[PBEsol] stannite-type Cu2ZnSiS4: volume = 18 Å3/atom [lab value: Cu2ZnSiS4 (Pmn21): volume = 18.26 Å³/atom (296 K, diffraction)]
[rVV10] WZ AlAs, +2% uniaxial strain along [0001]: hole effective mass m_h* harmonically averaged over directions = 0.230 m_e, energy relative to the unstrained structure = 3.770 meV atom⁻¹, applied uniaxial stress (σ > 0 for tension) = 2.531 GPa
[r²SCAN+rVV10] Ta2Sn3SSe9 in #156: density of states N(E) averaged over approximately E_F ± 0.4 eV = 0.275 states/eV per atom
[SCAN+rVV10] Mg2RhAl3 in R-3m, at 10 GPa: volume = 15 Å3/atom